DFT results

* CsTeSeO6 (Imma): PBE V/N 14.8 Å³ per atom
* wurtzite indium(III) arsenide (P6_3mc), under biaxial strain of -3% in the (0001) plane: r2SCAN V/N 27.3 Å³ per atom [measured: unstrained InAs (F-43m): volume = 27.79 Å³/atom (diffraction)]
* GaAgSTe (Aem2): PBE V/N 27.3 Å³ per atom
* IrCoRuSi6 (I4mm): PET-OMat-S (machine-learned potential) V/N 14.6 Å³ per atom
* AlScLa2O6 (P-6m2): r2SCAN V/N 14.3 Å³ per atom
* tin(IV) nitride (I-43d): MACE-MPA-0 (machine-learned potential) V/N 15.5 Å³ per atom
* palladium (Fm-3m), at 5 GPa: MEAM (force field) V/N 14.4 Å³ per atom [measured: Pd (Fm-3m) at ambient pressure: volume = 14.71 Å³/atom (diffraction)]
* Zn4TeSSe2 (P3m1): LDA V/N 21.9 Å³ per atom
* CdZnO2 (P3m1): RPBE V/N 14.8 Å³ per atom
* ScFe2 (Fd-3m): PET-OMat-S (machine-learned potential) V/N 14.0 Å³ per atom [measured: volume = 14.53 Å³/atom (diffraction)]
* VTa2N3 (P-6): LDA V/N 10.3 Å³ per atom
* SnC3 (P-4m2), uniaxial strain ∥ [001]: +0.8%: PET-OMAD-S+D3(BJ) (machine-learned potential) V/N 10.0 Å³ per atom
* ZrSc2PbO6 (I-42m): PBEsol V/N 12.4 Å³ per atom
* Ti2HfO6 (C2): PBE V/N 21.1 Å³ per atom
* W2S3Se (P3m1): PBE+D3(BJ) V/N 18.0 Å³ per atom
* MoW2O9 (Cmmm), under biaxial strain of -4.5% in the (010) plane: LDA V/N 13.6 Å³ per atom
* SnGe3Br8 (P-6m2): LDA V/N 30.4 Å³ per atom
* TaSnS3Se (P3m1): PBE+D3(BJ) V/N 21.4 Å³ per atom
* body-centered cubic wolfram: PW91 V/N 16.2 Å³ per atom [measured: volume = 15.85 Å³/atom (diffraction)]
* O3-potassium chromium disulfide: PBE V/N 20.6 Å³ per atom [measured: volume = 19.99 Å³/atom (diffraction)]
* InAlO3 (R-3c), under biaxial strain of +1% in the (0001) plane: MACE-MPA-0 (machine-learned potential) V/N 10.4 Å³ per atom
* NaZnAs (P4/nmm): LDA V/N 18.9 Å³ per atom
* SiGe7 (P3m1): GFN1-xTB (tight binding) V/N 24.0 Å³ per atom
* Pd2PtFe9 (Cmmm): EAM (force field) V/N 12.4 Å³ per atom
* ordered Cd0.5Hg0.5S (P3m1), under biaxial strain of +1.6% in the (10-10) plane: LDA V/N 25.0 Å³ per atom
* mercuric telluride (P6_422): LDA V/N 30.2 Å³ per atom [measured: HgTe (F-43m): volume = 33.70 Å³/atom (diffraction)]
* Ge3C (P-6m2): LDA V/N 16.5 Å³ per atom
* IrRuO4 (P-42_1m), under biaxial strain of +1.5% in the (110) plane: r2SCAN V/N 10.8 Å³ per atom
* Hf3GeO8 (Pm-3m): MACE-MPA-0 (machine-learned potential) V/N 10.5 Å³ per atom
* In2AsSb (P-4m2): MACE-MPA-0 (machine-learned potential) V/N 32.9 Å³ per atom
* MoWS2Te2 (P3m1), under biaxial strain of +3% in the (0001) plane: PET-OMat-S+D3(BJ) (machine-learned potential) V/N 21.4 Å³ per atom
* Ga3In3As5Sb (Cm), uniaxial strain ∥ [010]: +2.25%: LDA V/N 26.0 Å³ per atom